DFT results

Crystal & Symmetry & Functional & Result & experiment \\
\hline
orthorhombic potassium triniobate (KNb$_3$O$_8$) & Cmcm, no. 63 & PBE+D3 & a-axis length 3.804 Å; cell length b 21.322 Å; c-axis lattice parameter 8.980 Å & a = 3.799, b = 21.16, c = 8.903 Å (diffraction, on the paper's own axes) \\
tetragonal EuIr$_2$Si$_2$ & I4/mmm, no. 139 & DFT (LDA) & a-axis length 4.042 Å; c-axis lattice parameter 9.991 Å & a = 4.074, c = 10.108 Å (diffraction) \\
orthorhombic arsenic(V) oxide (As$_2$O$_5$) & P2$_1$2$_1$2$_1$, no. 19 & r2SCAN+D4 & a-axis length 4.636 Å; cell length b 8.417 Å; c-axis lattice parameter 8.678 Å & a = 4.626, b = 8.449, c = 8.646 Å (diffraction, on the paper's own axes) \\
La10OSe14 & I41/acd & revPBE & a-axis length 16.124 Å; c-axis lattice parameter 21.355 Å & a = 15.92, c = 21.065 Å (293 K, diffraction) \\